DFT results

When MnCu2N2 (P-3m1, #164) is calculated with r2SCAN meta-GGA, the V/N is 9.6 Å³/atom. We ran LAK on InH2F (P4/mmm, #123) (ε_[001] = -1.5%, uniaxial) and found that its density of states within about 0.2 eV of the Fermi energy is 0.043 states/eV per atom. We ran SevenNet-l3i5 (machine-learned potential) on AlYSc2O6 (R3, #146) (remark: without LO-TO splitting) and found that its highest optical phonon frequency at Γ is 653 1/cm. We ran HSE06@PBE on ZnSnSe2 (R3m, #160) and found that its calculated direct gap E_g,dir is 1.010 eV. When ordered Sc0.5Al0.5N (P-6m2, #187) is calculated with rSCAN, the V/N is 11.6 Å³/atom. We ran DFT (PBEsol) on tiemannite (HgSe) (remark: without LO-TO splitting) and found that its highest optical phonon frequency at Γ is 126 1/cm. Experimentally, it has a highest zone-centre phonon of 132 cm⁻¹ (far-infrared reflectivity). We ran HSE06@PBE on post-perovskite PtCaO3 (at 4 GPa) and found that its calculated electronic band gap is 2.99 eV. We ran DFT-LDA on CdCl2-type CoCl2 (R-3m) and found that its highest spin moment of any atom is 2.476 Bohr magnetons. In the lab, it shows an ordered moment of 3.1 μB (rhombohedral, for Co, neutron diffraction). We ran r2SCAN meta-GGA on Ge2Sc2S2Te3 (Cm) and found that its reciprocal of the direction-averaged inverse hole effective mass is 0.356 m0. When SnPbBr2I2 (Pm, #6) ((001) in-plane biaxial strain of +2.4%) is calculated with HSE06@PBE, the calculated electronic band gap is 2.38 eV. When Si6C5Ge (Cm, #8) ((001) in-plane biaxial strain of -0.5%) is calculated with DFT (PBE), the density of states within about 0.4 eV of the Fermi energy is 0.104 states/eV per atom, the total energy per atom referenced to zero strain is 0.891 meV per atom and the mean in-plane stress σ_∥ (positive = tensile) is -2.230 GPa. When SnNi2Ag (F-43m, #216) is calculated with MACE-MPA-0 (machine-learned potential), the V/N is 15.1 Å³/atom.